Crystal  Symmetry  Case  Theory  Result  experiment
SrLuTe<sub>2</sub>  #166  -  r2SCAN  crystal density 6.80 g/cm^3; E<sub>hull</sub> (compound itself excluded from the hull) 52 meV/atom; cohesive energy per atom 4.29 eV atom⁻¹; DOS at E<sub>F</sub> 0.42 per eV per atom  -
Sm<sub>3</sub>WO<sub>6</sub>(BO<sub>3</sub>)  #173  -  r2SCAN  crystal density 7.48 g/cm^3; E<sub>hull</sub> (compound itself excluded from the hull) -18 meV/atom  -
Tc<sub>6</sub>RuRh  #156  -  r2SCAN  net magnetic moment μ 0.00 μ_B/atom  -
Li<sub>2</sub>CuBN<sub>2</sub>  #136  -  HSE06  volume per atom 9.7 Å3/atom  -
ZrSnO<sub>3</sub>  #148  -  r2SCAN  effective electron mass m<sub>n</sub>* in the direction of lowest mass 1.24 m_e; largest principal value of the conduction-band effective mass tensor 1.61 m_e; conduction-band density of states effective mass 7.07 m_e; splitting between the lowest and next conduction bands at the conduction band minimum 0.28 eV; minimum interband spacing to the next-higher band over near-edge electron states 0.06 eV; m<sub>h</sub>* along the lightest direction 0.54 m_e  -
Li<sub>2</sub>LaPd<sub>2</sub>  #139  -  phonons alone in r²SCAN, at 300 K  mean free path of conduction electrons at room temperature with the r2SCAN meta-GGA 11.4 nm  -
Ga<sub>3</sub>BO<sub>6</sub>  #8  -  r2SCAN  energy separation to the next band at the valence band maximum 0.14 eV; minimum interband spacing to the next-higher band over near-edge electron states 2.43 eV; smallest separation ΔE<sub>min</sub> to the next band for near-edge hole states 0.03 eV; absolute CBM offset between spin channels 0.00 eV; absolute VBM offset between spin channels 0.00 eV  -
CaAgP  #194  -  r²SCAN+rVV10  crystal density 4.83 g/cm^3; E<sub>hull</sub> (compound itself excluded from the hull) 31 meV/atom; cohesive energy per atom 3.83 eV atom⁻¹  -
YbHgSn  #189  -  r2SCAN  net magnetic moment μ 0.00 μ_B/atom  -
BaPoO<sub>3</sub>  #74  -  r2SCAN  volume per atom 17.0 Å3/atom  -
KTlSe  #129  -  HSE06  calculated band gap 2.25 eV  -
MgZrCu2  Fm-3m  -  r2SCAN  volume per atom 16.0 Å3/atom  -
Yb<sub>2</sub>RhH<sub>6</sub>  #225  -  r2SCAN  calculated band gap 0.00 eV  -
CaPdH  #123  -  anisotropic Eliashberg theory in PBEsol  anisotropic Eliashberg T<sub>c</sub> 0.2 K  -
SrMgSn<sub>2</sub>O<sub>6</sub>  #146  -  r2SCAN  net magnetic moment μ 0.00 μ_B/atom  -
indium(I) bromide (InBr)  #141  -  r²SCAN+rVV10  volume per atom 31.2 Å3/atom  InBr (Cmcm): volume = 32.67 Å³/atom (diffraction)
Y<sub>3</sub>MgRu<sub>2</sub>  #123  -  PBEsol  intrinsic resistivity at 300 K 16.3 micro-ohm cm  -
KAgO  #139  -  HSE06  calculated lowest direct bandgap 2.94 eV  -
Li2AgCuTe4  Pnma  no spin  r²SCAN+rVV10  volume per atom 24.7 Å3/atom  -
ScPtP  Pnma  -  r2SCAN  plasmonic figure of merit −ε′/ε″ at 633 nm 0.00; reflectance at 633 nm 50 %; visible light transmission (VLT) at 10 nm film thickness 20 %; difference in %R between polarizations (λ = 633 nm) 1 points  -
IrHg<sub>4</sub>  #229  -  anisotropic Eliashberg theory in PBEsol  anisotropic Eliashberg T<sub>c</sub> 0.9 K  -
Hg2PI  P-4m2  -  r2SCAN  volume per atom 32.4 Å3/atom  -
LaCuZnSbP  #156  -  PBE  E<sub>f</sub> -0.63 eV atom⁻¹  -
BaPbCl<sub>4</sub>  #141  -  r2SCAN  total (electronic + ionic) dielectric constant 30.6  -